formula & symmetry & system & functional & remark & atomic volume [Å^3/atom] & measured \\
\hline
LaZrCo$_2$Si$_2$ & P$\bar{3}$m1 & (0001) plane strained biaxially by -2% & PBEsol & - & 16.9 & - \\
In$_2$TiF$_6$ & C2/m & - & r2SCAN+rVV10 & - & 16.9 & - \\
CsZnI3 & Cmc21 & - & PBEsol+D3(BJ) & doubtful: it relaxed to a cell whose proportions differ from the given one's by over 8% & 37.9 & - \\
MgS & P42/mnm & +2% biaxial strain in the (110) plane & r2SCAN & - & 24.0 & unstrained MgS (Fm-3m): volume = 17.61 Å³/atom (diffraction) \\